1. rhombohedral Tl₂Pd₃Se₂ [No. 166]: PET-OMAD, Reuss's bound at 300 K (on a structure that the potential relaxed and DFT didn't) Reuss bulk modulus at room temperature from a machine-learning interatomic potential 60 GPa
2. trigonal SnZnK₇Rb [No. 156]: DFT-r2SCAN magnetic moment 0.00 Bohr magnetons per atom
3. tetragonal Ga₃CuY [No. 107]: DFT-r2SCAN r2SCAN resistivity of a square wire of width 8 nm at room temperature 37.6 μΩ cm
4. AcTeBr [Pmmn]: r²SCAN+D4 (remark: without LO-TO splitting) highest Γ-point phonon frequency 137 1/cm
5. rhombohedral SnHg₃F₆ [No. 148]: r²SCAN+rVV10 calculated energy band gap 2.33 eV
6. orthorhombic Rb₂Te₃ [No. 62]: DFT-r2SCAN (remark: without LO-TO splitting) highest Γ-point phonon frequency 158 1/cm
7. LiCrS2 [I41/amd]: DFT-r2SCAN magnetic moment 0.00 Bohr magnetons per atom
8. LaMoCrB6 [Imm2]: DFT-r2SCAN volume 10.2 Å3/atom
9. antifluorite Li₂O: DFT-r2SCAN volume 8.0 Å3/atom [measured: volume 8.18 Å³/atom (diffraction)]
10. trigonal ZnMnCaAs₂ [No. 156]: DFT-HSE06 calculated direct gap E_g^dir 1.54 eV
11. Sr2RhH6 [Fm-3m]: anisotropic Eliashberg theory in r²SCAN superconducting transition temperature from anisotropic Eliashberg theory with the r2SCAN functional 0.0 K
12. Pb2GaF7 [Fm-3m]: DFT-r2SCAN D_calc 6.96 g/cm3, energy relative to competing phases 566 meV atom⁻¹, cohesive energy 3.62 eV per atom
13. tetragonal SnPb₂O₄ [No. 135]: DFT-r2SCAN maximum phonon frequency ω_max at the Gamma point (no NAC) 615 1/cm, Raman shift of the strongest line from 120 to 400 cm⁻¹ 129 1/cm, Raman scattering efficiency of the strongest peak in the 120–400 cm⁻¹ range 646.0 10⁻⁹ per cm and steradian, total Raman scattering efficiency in the 120–400 cm⁻¹ range (excluding LO modes) 967.0 10⁻⁹ per cm and steradian, area of the most intense Raman band in the 120–400 cm⁻¹ range as a percentage of the full-spectrum area 49 %
14. tetragonal FeK₂H₅ [No. 123]: DFT-r2SCAN cohesive energy 2.37 eV per atom
15. monoclinic SnSrGeSe₃S [No. 11]: r²SCAN+rVV10 volume 27.5 Å3/atom
16. monoclinic Rb₂BrF₃ [No. 12]: DFT-HSE06 calculated energy band gap 5.05 eV
17. Mg6CoGe2H6 [I4/mmm]: DFT-r2SCAN D_calc 3.08 g/cm3, cohesive energy 2.73 eV per atom, N(E_F) 0.129 per eV per atom
18. cubic Sn₁₄CuNa₂As₂ [No. 216]: DFT-r2SCAN D_calc 4.88 g/cm3, energy relative to competing phases 95 meV atom⁻¹, N(E_F) 0.18 per eV per atom
19. trigonal Cd₂Hf₃B₄ [No. 164]: r²SCAN+rVV10 volume 13.6 Å3/atom
20. rhombohedral KAsF₆ [No. 160]: r²SCAN+rVV10 D_calc 2.94 g/cm3, cohesive energy 3.81 eV per atom
21. orthorhombic SnCaI₄ [No. 25]: optB86b-vdW volume 41.0 Å3/atom
22. Ga4GeSiTe2 [I-4]: r²SCAN with spin-orbit coupling r²SCAN single-axis weight of the spin polarisation at the bottom of the conduction band 90 %, overall single-axis fraction of the CBM spin texture (r2SCAN) 49 %, valence-band-edge valley splitting calculated with r²SCAN 0.000 meV
23. enargite-type Cu₃PSe₄: DFT-r2SCAN (remark: without LO-TO splitting) highest Γ-point phonon frequency 377 1/cm
24. Sr2Pd2SiP [P-6m2]: DFT-r2SCAN magnetic moment 0.04 Bohr magnetons per atom
25. hexagonal NiLi₃NCl [No. 187]: DFT-r2SCAN magnetic moment 0.02 Bohr magnetons per atom
26. WSi2As2P2 [R3m]: r²SCAN+rVV10 with independent particles and HSE06's gap, where absorption reaches 1 per μm (remark: by direct transitions alone, 0.13 eV above the indirect gap) photon energy at α = 1 × 10⁴ cm⁻¹ 0.66 eV
27. YCuO3 [P63/mmc]: r²SCAN+rVV10 heat of formation -2.28 eV per atom
28. cubic IrSrNaH₆ [No. 216]: DFT-r2SCAN magnetic moment 0.00 Bohr magnetons per atom
29. monoclinic TaAlO₄ [No. 12]: r²SCAN+rVV10 volume 11.7 Å3/atom [measured: volume 11.73 Å³/atom (diffraction)]
30. orthorhombic Nb₄AgLaO₁₂ [No. 26]: DFT-HSE06 calculated energy band gap 1.85 eV
31. Ba2YAuO6 [Fm-3m]: DFT-r2SCAN magnetic moment 0.00 Bohr magnetons per atom
32. monoclinic MoO₃ [No. 7]: DFT-r2SCAN ε_∞ 5.24, frequency of the lowest Γ-point optical mode 65 1/cm, highest optical phonon frequency for q → 0 including the nonanalytic term 1023 1/cm, mean polar phonon frequency 104 1/cm [measured: MoO3 (Pnma): electronic permittivity 5.7]